With r2SCAN, we obtain for N₂NiOSr₃ (P4/mmm, #123) ((001) biaxial strain, ε = +1.5%) a lattice parameter a of 3.836 Å, a c-axis lattice parameter of 8.752 Å, a density ρ of 4.713 g/cc, an average nearest-neighbor distance of 2.203 Å, a min. N–1NN distance of 1.747 Å and a longest N–neighbour distance in the first coordination sphere of 1.747 Å.
Calculations on As₄Ga₅InP₂ (Pm, #6) ((001) biaxial strain, ε = +2.4%) with HSE06 yield a lattice parameter a of 7.128 Å, a cell length b of 4.108 Å, a c-axis lattice parameter of 9.745 Å, a density ρ of 4.801 g/cc, an average nearest-neighbor distance of 2.448 Å and a min. P–1NN distance of 2.382 Å.
With PBEsol, we obtain for Fe₂Pd₆V (Fmmm, #69) (-2% strain applied along the [001] axis) (remark: doubtful) a lattice parameter a of 3.865 Å, a cell length b of 11.30 Å, a c-axis lattice parameter of 11.26 Å, a density ρ of 10.82 g/cc, an average nearest-neighbor distance of 2.589 Å and a min. Pd–1NN distance of 2.587 Å.
With r2SCAN, we obtain for Sr2MgRhO6 (R-3) a lattice parameter a of 5.560 Å, a c-axis lattice parameter of 13.54 Å, a density ρ of 5.474 g/cc and an average nearest-neighbor distance of 2.072 Å.
With r2SCAN, we obtain for RaCrS2 (P4/nmm) (no spin) a lattice parameter a of 4.517 Å, a c-axis lattice parameter of 9.168 Å, a density ρ of 6.074 g/cc and an average nearest-neighbor distance of 2.537 Å.
With r2SCAN, we obtain for La₂Mn₄Sn₄Y (Immm, #71) (at 4 GPa) (remark: not the ground state) a lattice parameter a of 4.633 Å, a cell length b of 7.172 Å, a c-axis lattice parameter of 15.12 Å, a density ρ of 7.018 g/cc, an average nearest-neighbor distance of 2.855 Å and a min. Y–1NN distance of 3.136 Å.
In the lab, unstrained EuAg2Si2 (I4/mmm) shows a = 4.309, c = 10.49 Å (diffraction). With PBEsol, we obtain for EuAg2Si2 (I4/mmm) (+1.6% biaxial strain in the (110) plane) a lattice parameter a of 4.216 Å, a c-axis lattice parameter of 10.68 Å, a density ρ of 7.422 g/cc, an average nearest-neighbor distance of 2.599 Å, a min. Eu–1NN distance of 3.160 Å and a longest Eu–neighbour distance in the first coordination sphere of 3.401 Å.
With r2SCAN, we obtain for HfO₈Ta₂V (C222, #21) a lattice parameter a of 5.591 Å, a cell length b of 10.02 Å, a c-axis lattice parameter of 5.597 Å, a density ρ of 7.621 g/cc, an average nearest-neighbor distance of 1.999 Å and a min. O–1NN distance of 1.973 Å.
With r2SCAN+rVV10, we obtain for CaCl₄Sn (C2/m, #12) ((100) biaxial strain, ε = +3.6%) a lattice parameter a of 13.13 Å, a cell length b of 4.279 Å, a c-axis lattice parameter of 7.525 Å, a density ρ of 2.855 g/cc, an average nearest-neighbor distance of 2.792 Å and a min. Ca–1NN distance of 2.767 Å.
Calculations on TiV2NiSi2 (R-3m) (-4.5% biaxial strain in the (0001) plane) with r2SCAN yield a lattice parameter a of 3.558 Å, a c-axis lattice parameter of 24.46 Å, a density ρ of 4.917 g/cc, an average nearest-neighbor distance of 2.426 Å, a min. Ti–1NN distance of 2.586 Å and a longest Ti–neighbour distance in the first coordination sphere of 2.971 Å.
With r2SCAN, we obtain for Ba2IrNiZn6 (R-3m) (+1% uniaxial strain along [1-100]) a lattice parameter a of 6.716 Å, a c-axis lattice parameter of 16.72 Å, a density ρ of 7.049 g/cc, an average nearest-neighbor distance of 2.565 Å, a min. Ni–1NN distance of 2.353 Å and a longest Ni–neighbour distance in the first coordination sphere of 2.357 Å.
With HSE06, we obtain for AgCu₂F₈Sc (I-4, #82) ((001) biaxial strain, ε = +3.6%) a lattice parameter a of 5.548 Å, a c-axis lattice parameter of 10.03 Å, a density ρ of 4.648 g/cc, an average nearest-neighbor distance of 1.989 Å, a min. Sc–1NN distance of 2.141 Å and a longest Sc–neighbour distance in the first coordination sphere of 2.218 Å.
Experiment gives WB (tetragonal, I41/amd) at ambient pressure a density of 16 g/cm³ (X-ray density). Experiment gives WB (α, MoB type, I41/amd) at ambient pressure a = 3.115, c = 16.93 Å. With r2SCAN, we obtain for alpha-tungsten monoboride (I4₁/amd, #141) (at 10 GPa) a lattice parameter a of 3.105 Å, a c-axis lattice parameter of 16.76 Å, a density ρ of 16.00 g/cc, an average nearest-neighbor distance of 2.086 Å and a W-site bond length averaged over the 7 nearest neighbours of 2.330 Å.
Calculations on Au₃Cu₄Si (P4/mmm, #123) with r2SCAN (remark: doubtful) yield a lattice parameter a of 2.797 Å, a c-axis lattice parameter of 14.39 Å and a longest Cu–neighbour distance in the first coordination sphere of 3.100 Å.
With HSE06, we obtain for Cs₂HgRb₂Sb₂ (R-3m, #166) ((0001) biaxial strain, ε = -1%) a lattice parameter a of 6.339 Å, a c-axis lattice parameter of 31.83 Å, a density ρ of 3.962 g/cc, an average nearest-neighbor distance of 3.349 Å, a min. Sb–1NN distance of 2.671 Å and a longest Sb–neighbour distance in the first coordination sphere of 2.671 Å.
Calculations on Cd₅Sc₄Ti (P4/mmm, #123) ((110) biaxial strain, ε = -0.5%) with PBEsol yield a lattice parameter a of 3.448 Å, a c-axis lattice parameter of 17.14 Å, a density ρ of 6.437 g/cc, an average nearest-neighbor distance of 2.961 Å, a min. Cd–1NN distance of 2.883 Å and a longest Cd–neighbour distance in the first coordination sphere of 3.496 Å.
Calculations on HfLu₂O₆Sr (R-3, #148) with HSE06 yield a lattice parameter a of 5.871 Å, a c-axis lattice parameter of 15.05 Å, a density ρ of 7.898 g/cc, an average nearest-neighbor distance of 2.150 Å, a min. Sr–1NN distance of 2.513 Å and a longest Sr–neighbour distance in the first coordination sphere of 2.513 Å.
Calculations on Cd₃PbSeTe₃ (Pmm2, #25) with HSE06 yield a lattice parameter a of 4.710 Å, a cell length b of 9.253 Å, a c-axis lattice parameter of 6.704 Å, a density ρ of 5.718 g/cc, an average nearest-neighbor distance of 2.796 Å and a min. Se–1NN distance of 2.691 Å.
Calculations on BrFeN₃O₃ (P6₃mc, #186) (at 1 GPa) with HSE06+D3 yield a lattice parameter a of 7.166 Å, a c-axis lattice parameter of 6.094 Å, a density ρ of 2.767 g/cc, an average nearest-neighbor distance of 1.363 Å, a min. Fe–1NN distance of 1.650 Å and a longest Fe–neighbour distance in the first coordination sphere of 1.650 Å.
With HSE06, we obtain for Ag₄CaGe₂S₈Sr (P222, #16) a lattice parameter a of 6.824 Å, a cell length b of 7.066 Å, a c-axis lattice parameter of 7.443 Å, a density ρ of 4.446 g/cc and an average nearest-neighbor distance of 2.390 Å.
In experiments on unstrained Bi2Ir2O7 (cubic pyrochlore, Fd-3m), a = 10.325 Å (powder, quoted from earlier report). With r2SCAN, we obtain for pyrochlore bismuth iridate (+1.6% strain applied along the [111] axis) a lattice parameter a of 10.38 Å, a density ρ of 10.85 g/cc, an average nearest-neighbor distance of 2.080 Å, a min. Ir–1NN distance of 2.013 Å, a longest Ir–neighbour distance in the first coordination sphere of 2.036 Å and an average Poisson strain of -0.482 %.
With r2SCAN, we obtain for Co₂Ni₃Si₁₀ (Immm, #71) ((001) biaxial strain, ε = +1.2%) a lattice parameter a of 3.820 Å, a cell length b of 5.396 Å, a c-axis lattice parameter of 18.73 Å, a density ρ of 4.945 g/cc, an average nearest-neighbor distance of 2.292 Å and a min. Si–1NN distance of 2.271 Å.
With HSE06, we obtain for RbCuF6 (R-3) (remark: doubtful: two programs disagree under PBEsol) a lattice parameter a of 7.702 Å and a Rb-site bond length averaged over the 12 nearest neighbours of 3.077 Å.
Calculations on SeTeV₆ (P3, #143) with r2SCAN yield a lattice parameter a of 6.786 Å, a c-axis lattice parameter of 8.308 Å, a density ρ of 7.701 g/cc, an average nearest-neighbor distance of 2.457 Å, a min. V–1NN distance of 2.374 Å and a longest V–neighbour distance in the first coordination sphere of 3.065 Å.